{"formula": "SnSSe", "sg": "P63mc, hexagonal", "case": "+2% isotropic strain within the (0001) plane", "xc": "PET-OMat-S+D3(BJ) (machine-learned potential)", "frequency of the lowest Γ-point optical mode (negative values denote imaginary frequencies) [cm^-1]": 26.08}
{"formula": "InBi3Se2Te4", "sg": "Imm2, orthorhombic", "xc": "MS-PBEl", "near-Fermi-level density of states (DOS, window half-width ≈ 0.2 eV) [states/eV per atom]": 0.518}
{"formula": "Pb2Ge2SSe3", "sg": "Cmmm", "xc": "vdW-DF-cx", "remark": "doubtful: it includes the strain energy of another functional's geometry", "heat of formation [eV atom⁻¹]": -0.4}
{"formula": "AuS2Cl", "sg": "C2221, orthorhombic", "case": "uniaxially strained by +1% along [100]", "xc": "HSE06+D3", "computed E_gap [eV]": 1.7}
{"formula": "Ge2TeS3", "sg": "C2", "case": "+1% uniaxial strain along [010], other dimensions held", "xc": "HSEsol", "computed E_gap [eV]": 2.6}
{"formula": "hexagonal WC", "sg": "P-6m2", "case": "+3% uniaxial strain along [11-20]", "xc": "LAK", "near-Fermi-level density of states (DOS, window half-width ≈ 0.2 eV) [states/eV per atom]": 0.123}
{"formula": "CoNiCu3", "sg": "Cm, monoclinic", "case": "shear strain of +1.8% between the [001] and [010] directions", "xc": "r2SCAN meta-GGA", "computed E_gap [eV]": 0.0}
{"formula": "HfTa2C", "sg": "Cmmm, orthorhombic", "xc": "DFT (PBEsol)", "near-Fermi-level density of states (DOS, window half-width ≈ 0.2 eV) [states/eV per atom]": 0.468, "average electron speed at the Fermi level [10⁵ m/s]": 3.980}
{"formula": "La2SiO5", "sg": "C2/c, monoclinic", "case": "+3% isotropic strain within the (001) plane", "xc": "r2SCAN meta-GGA", "εs": 14}
{"formula": "Ca2RuAu3O6", "sg": "C2/m, monoclinic", "xc": "HSE06 hybrid DFT", "magnetic moment per atom [Bohr magnetons per atom]": 0.2}
{"formula": "Au3Ag", "sg": "Pmm2", "xc": "SevenNet-l3i5 (machine-learned potential)", "mean atomic volume [Å³ per atom]": 18}
{"formula": "Zr4Te5S", "sg": "C2/m", "xc": "PET-OMAD-S (machine-learned potential)", "bulk modulus [GPa]": 56}
{"formula": "Ba2HfSe4", "sg": "P21/m, monoclinic", "xc": "r2SCAN meta-GGA", "me* [m0]": 0.65}
{"formula": "Sc2GaAl2N5", "sg": "I-4m2, tetragonal", "xc": "PET-OMat-S+D3(BJ) (machine-learned potential)", "elastic modulus C44 [GPa]": 79.99, "VRH Poisson's ratio": 0.314, "isotropic aggregate VP [km/s]": 8.252, "vt (polycrystal) [km/s]": 4.298, "θD from elastic constants [K]": 623.5}
{"formula": "C52H46O4", "sg": "P-1", "xc": "r2SCAN+D3(BJ)", "remark": "doubtful: the cell isn't fully relaxed", "mean atomic volume [Å³ per atom]": 9, "expt.": "volume 9.51 Å³/atom (100 K, diffraction)"}
{"formula": "SrCaSb4O8", "sg": "Cm", "xc": "MACE-MPA-0+D3(BJ) (machine-learned potential)", "bulk modulus [GPa]": 36}